Computed values

crystal, symmetry, system, method, remark, result, experiment
MnPtF6, #148, +3% [11-20] uniaxial strain, PET-OMat-S (machine-learned potential), -, volume per atom 14.7 A^3/atom, unstrained MnPtF6 (R-3): volume = 13.30 Å³/atom (diffraction)
MoGa3, Pm-3m, -, WC, -, computed energy gap 0.00 eV, -
Pd4InGaAl4, #12, -, HSE12s, -, average DOS within approximately ±0.4 eV of the Fermi level 0.224 states/eV per atom, -
Ta8ZrNb3, #12, -, HSE06 hybrid DFT, -, computed energy gap 0.00 eV, -
ordered Ga0.875Al0.125, #225, -, DFT-LDA, -, E_f 0.04 eV/atom, -
Cs2NaRhF6, #225, -, PBEsol+DMFT, -, maximum dynamically screened moment of a d shell in the paramagnetic state 0.020 μB; maximum short-time (τ = 0) d-shell moment 0.790 μB, -
Li2Sr2PAs, #187, cell parameters taken from Li2Ba2PAs, DFT (PBEsol), -, computed minimum direct band gap 0.861 eV, -
α-SrSiO3, -, "(001) biaxial strain, ε = +3.6%", rigid-ion Morse (force field), -, E(ε) − E(0) 6.627 meV/atom; mean biaxial stress (tension positive) 1.826 GPa, -
TmSc2O4I, #123, -, DFT (PBEsol), -, average DOS within approximately ±0.2 eV of the Fermi level 0.678 states/eV per atom; spin polarization near the Fermi level -99.99 %; largest atomic spin magnetic moment 1.816 μB, -
KRb3SeTe, #160, -, RPA@r2SCAN, -, E_f -1.23 eV/atom, -
Rb3YCl6, #148, -, r2SCAN meta-GGA, doubtful, hole eff. mass (directional harmonic avg.) 4.908 mₑ, -
LaTi2Si2C, #123, -, r2SCAN meta-GGA, -, volume per atom 17.0 A^3/atom, -